DFT results

Ag3NbS2TeSe (Cm) (+2% biaxial strain in the (001) plane, other dimensions held) was studied in vdW-DF3-opt1, where its energy relative to the unstrained cell equals 4.530 meV/atom and its mean in-plane stress, positive in tension equals 1.303 GPa.

LaFe2SiP (I4mm) was studied in SevenNet-l3i5 (machine-learned potential), where its volume equals 16 Å³/atom.

Within PBEsol+DMFT, η-Mn₃N₂ (+3% equibiaxial strain in (001), other strain components zero) is found to have a largest lasting moment of a d shell in the paramagnet of 4.391 μB and a largest instantaneous moment of a d shell of 4.467 μB.

Within LDA, RbCd₂BO₃Br₂ (#155) (remark: without LO-TO splitting) is found to have a highest zone-center phonon of 1252 cm-1.

Within PBEsol, B1 AlN (strained +3.6% in shear between [110] and [001]) is found to have a calculated smallest direct gap of 5.372 eV. In the lab, AlN (F-43m) shows a smallest direct gap of 5.93 eV (film, spectroscopic ellipsometry).

Within r2SCAN-L, Hf₃TeSe₈ (#166) is found to have an electron effective mass of 0.51 m_e.

Within GW (G₀W₀@HSE06), CsYTlInI₆ (#146) is found to have a calculated band gap of 4.4 eV.

Ag2GaScS4 (I-4) was studied in PET-OMAD-S (machine-learned potential), where its elastic constant C44 equals 15.35 GPa, its Poisson's ratio (Hill average) equals 0.403, its longitudinal speed of sound in a polycrystal equals 4.423 km/s, its transverse speed of sound in a polycrystal equals 1.783 km/s and its elastic Debye temperature equals 214.3 K.

Within GAM, AlB2-type BaGa2 (P6/mmm) (remark: without LO-TO splitting) is found to have a highest zone-center phonon of 180 cm-1.

Within PBEsol, SiO₂ (#155) (remark: without LO-TO splitting) is found to have a highest zone-center phonon of 1138 cm-1. Experiment gives SiO2 (P42/mnm) a highest zone-centre phonon of 966.2 cm⁻¹ (Raman).

Within PET-OMat-S (machine-learned potential), MoB₂ (#194) is found to have a bulk modulus of 308 GPa. In the lab, MoB2 (R-3m) shows a bulk modulus of 299 GPa (powder, synchrotron XRD in a diamond anvil cell).

Within PBEsol, NaCaP (#189) (remark: without LO-TO splitting) is found to have a highest zone-center phonon of 292 cm-1.

Within OFR2, GaSnSb (#164) (under uniaxial strain of -1.5% in the [11̄00] direction) is found to have a volume of 30 Å³/atom.

Within PBEsol, Al2S2Te (I41md) is found to have a volume of 25 Å³/atom.

Within PBEsol, HfZr₂PbO₈ (#121) (P = 5 GPa) is found to have a static dielectric constant of 50.

Within PBEsol, InAu2Bi (Pmmn) is found to have a volume of 24 Å³/atom.

La₂Rh (#58) was studied in HSE06, where its formation energy equals -0.7 eV/atom.

GeSi2 (P-3m1) (at 1.5 GPa) was studied in r2SCAN, where its calculated band gap equals 0.7 eV.

CaScCu₂Al₂ (#164) was studied in SevenNet-0 (machine-learned potential), where its formation energy equals -0.4 eV/atom.

TaPtCu₄ (#216) was studied in BLYP, where its volume equals 14 Å³/atom.

ordered Zn₂Ga₀.₅Al₀.₅ (#47) was studied in WC, where its density of states within about 0.2 eV of the Fermi level equals 0.284 states/eV per atom.

Within PBEsol, HfTi₂Ru (#123) is found to have an elastic Debye temperature of 366.8 K.

Within PBEsol, ordered BaSe₀.₅Te₀.₅ (#160) is found to have a volume of 39 Å³/atom.

KCuSe (#187) was studied in r2SCANh, where its calculated band gap equals 1.1 eV.

Cs2RbKI4 (Cmmm) was studied in LDA, where its volume equals 46 Å³/atom.

Within TPSS, ordered AlAs₀.₂₅Sb₀.₇₅ (#25) is found to have an electron effective mass of 0.18 m_e.

Within HSE12s, ordered Sc₃Ta₀.₅Nb₀.₅O (#225) is found to have a lowest optical phonon at the zone centre (negative if imaginary) of 17.52 cm⁻¹.

Cu2InAlSeS3 (P1) was studied in r2SCAN, where its hole mass (harmonic mean over directions) equals 0.552 m_e.

Within r2SCAN, CdHg2Zn2Se5 (R3m) is found to have a calculated smallest direct gap of 0.290 eV.

Within LAK, Be3CdS2Se2 (R3m) (on the lattice of Be3ZnS2Se2) is found to have a calculated smallest direct gap of 2.486 eV.

Within r2SCAN, Cd2HgZnTe4 (Pm) is found to have an electron effective mass of 0.07 m_e.

Within r2SCAN, ordered BaYAgSTe₁.₅Se₀.₅ (#8) is found to have a longitudinal speed of sound in a polycrystal of 3.763 km/s, a transverse speed of sound in a polycrystal of 2.159 km/s and an elastic Debye temperature of 233.1 K.